Simulation summary

| crystal | space group | case | method | remark | result | expt. |
|---|---|---|---|---|---|---|
| Fe6Au2Si | I4/mmm, #139 | - | DFT (r2SCAN) | - | G 55 GPa; tensile modulus 150 GPa | - |
| Nb2SiTe4 | P2_1/c, #14 | - | hybrid DFT (HSE06) | - | calculated bandgap 0.42 eV | band gap 0.39 eV (monoclinic layered, 77 K, scanning tunnelling spectroscopy) |
| Lu7TiPt16Cu8 | P4/mmm, #123 | - | DFT (r2SCAN) | - | volume per atom 15.9 Å3/atom | - |
| BeAl2O4 | P-3m1, #164 | - | DFT (r2SCAN) | - | D_calc 3.68 g/cm^3; E_hull (compound itself excluded from the hull) 61 meV per atom; cohesive energy 6.36 eV per atom | BeAl2O4 (chrysoberyl, Pnma): density 3.7 g/cm³ (from specific gravity) |
| La6MoO12 | R-3, #148 | H_i | derived from the study of a defect (r2SCAN, against HSE06's band edges), and from the study of self-trapping (r2SCAN, with the carrier's self-interaction removed) | - | energy cost of replacing a hole with a proton -1.39 eV | - |
| Cu3O4 (110) | Cmmm, #65 | - | r2SCAN+U+rVV10 | - | E_surf 0.73 J/m² | - |
| CrTe3 | P-1, #2 | - | r2SCAN+D4 | - | formation energy -0.27 eV per atom | - |
| Ga4As2O9 | Pmna, #53 | - | DFT (r2SCAN) | - | bulk elastic modulus 125 GPa | - |
| In4GaAl3P8 | P1, #1 | - | r2SCAN+rVV10 | - | magnetic moment 0.00 μ_B/atom | - |
| Ruddlesden-Popper Ba3Zr2S7 | P4_2/mnm, #136 | - | r2SCAN+rVV10 | - | calculated bandgap 1.09 eV | band gap 1.28 eV (single crystal, 295 K, photoluminescence peak) |
| SrLaCuTiO6 (010) | P2/c, #13 | - | DFT (r2SCAN) | - | E_surf 1.23 J/m² | - |
| B3AsP2 | Cmc2_1, #36 | gap: HSE06, wavelength: 589, thickness: 500 | DFT (r2SCAN) | - | calculated Kane energy at the minimum direct band gap 0.03 eV | - |
| 6H-perovskite Ba3CdRu2O9 | - | - | DFT (r2SCAN) | - | D_calc 6.62 g/cm^3; E_hull (compound itself excluded from the hull) -42 meV per atom; cohesive energy 5.10 eV per atom | - |
| Ni2GaGe3 | P-4m2, #115 | H_i | DFT (r2SCAN) | in a cell of 12 atoms | single-atom hydrogen binding energy in the host -1.01 eV; V(host + one H atom) − V(host) 6.2 Å^3 | - |
| Rh2TiIn | C2/m, #12 | - | DFT (PBEsol) | - | volume per atom 15.3 Å3/atom | - |
| ScTaC2 | I4_1/amd, #141 | - | DFT (r2SCAN) | - | formation energy -0.80 eV per atom | - |